Calculated properties

Formula	Space group	System	Functional	Remark	Result	experimental value
cubic Pd3Zn	No. 221	-	r²SCAN	without LO-TO splitting	ω_max(Γ) 221 cm-1	-
tetragonal AgGaGeSe4	No. 82	-	PBEsol0	-	calculated minimum direct band gap 2.766 eV	Ag0.5Ga0.5Ge0.5Se2 (alloy, I-42d): band gap = 1.86 eV
monoclinic PoCl	No. 12	(001)-plane biaxial strain: +1.5%	r2SCAN+D3(BJ)	-	longest center-to-vertex distance in the Po coordination polyhedron 3.684 Å; strain component in the direction normal to (001) -0.859 %	-
ScIn4N5	I4/m	-	PET-MAD-S 1.6 (machine-learned potential)	-	lowest optical-branch frequency at the BZ center (negative for an imaginary mode) 139.9 cm-1	-
orthorhombic AuLi	No. 51	-	PBEsol+D3(BJ)	doubtful	E_form -0.5 eV atom⁻¹	-
L12 CrPd3	No. 221	-0.5% axial strain in the [001] direction	MS0	-	net magnetic moment μ 0.0 μB per atom	-
tetragonal MgAu5Al	No. 123	-	r²SCAN	-	unit cell dimension a 4.224 Å; cell length c 6.973 Å; calculated density 13.83 g/cm3; nearest-neighbor distance averaged over all atoms 2.679 Å	-
monoclinic SnCdS2	No. 5	-	r²SCAN	doubtful: it relaxed to a cell whose proportions differ from the given one's by over 8%	E_form -0.6 eV atom⁻¹	-
hexagonal Si5C	No. 187	-1% axial strain in the [1-100] direction	HSEsol	-	near-Fermi-level density of states (DOS, window half-width ≈ 0.4 eV) 0.075 states/eV per atom; E(ε) − E(0) 0.988 meV atom⁻¹; uniaxial stress σ (positive in tension) -1.826 GPa	-
TiMoSi2	C2/m	on the lattice of TiNbSi2	HSE	-	calculated electronic band gap 0.0 eV	-
tetragonal Mg2NbCu3	No. 123	-	GGA-PBEsol	-	near-Fermi-level density of states (DOS, window half-width ≈ 0.2 eV) 0.439 states/eV per atom; Voigt–Reuss–Hill shear modulus 44.40 GPa; aggregate Young's modulus Y (VRH) 116.2 GPa; elastic modulus C11 130.1 GPa; elastic modulus C12 86.76 GPa; elastic modulus C13 85.69 GPa	-
rhombohedral Cu3Sn2Pb	No. 155	using the Ir3Sn2Pb cell parameters	LDA	doubtful	near-Fermi-level density of states (DOS, window half-width ≈ 0.4 eV) 0.350 states/eV per atom	-
monoclinic SrCaLa2Pd4As4	No. 12	-	HSE	-	volume 22 Å³ per atom	-
rhombohedral Mg3BeS2Se2	No. 160	-	r²SCAN	-	volume 22 Å³ per atom	-
tetragonal Ag5Cu4	No. 139	-	r²SCAN	doubtful: two programs disagree under PBEsol	volume 15 Å³ per atom	-
rhombohedral Sn7S5Se2	No. 166	-	PET-OMAD-S (machine-learned potential)	-	lowest optical-branch frequency at the BZ center (negative for an imaginary mode) 26.47 cm-1	-
cubic Hf2NiIr	No. 225	-	r2SCAN+rVV10	doubtful	average Fermi velocity 4.597 10⁵ m/s	-
MgAl2O4 spinel	No. 227	uniaxially strained by -4.5% along [111], zero transverse strain	rigid-ion Morse (force field)	-	E(ε) − E(0) 22.98 meV atom⁻¹; uniaxial stress σ (positive in tension) -17.78 GPa	-
orthorhombic Ti2Ga3N5	No. 44	using the Sc2Ga3N5 cell parameters	rev-vdW-DF2	-	near-Fermi-level density of states (DOS, window half-width ≈ 0.2 eV) 0.410 states/eV per atom	-
δ-AuSn	No. 194	+0.5% axial strain in the [11-20] direction	r²SCAN	doubtful: the k-mesh, or the interpolation on it, may be too coarse	E(ε) − E(0) 0.012 meV atom⁻¹; uniaxial stress σ (positive in tension) 0.115 GPa	-
SrRh2GeP	I4mm	-	GGA-PBEsol	without LO-TO splitting	ω_max(Γ) 323 cm-1	-
rhombohedral Cs2SnHgBr6	No. 148	-	mTASK	-	hole effective mass mh* harmonically averaged over directions 0.452 m_0	-
orthorhombic ZrPtZn	No. 63	-	r²SCAN	-	near-Fermi-level density of states (DOS, window half-width ≈ 0.2 eV) 0.490 states/eV per atom; direction-averaged ωp 4.411 eV; ⟨ρλ⟩ (orientational average) 12.99 10⁻¹⁶ Ω m²	-
trigonal BaAg2S2	No. 164	-	r²SCAN	-	E_form -1.1 eV atom⁻¹	-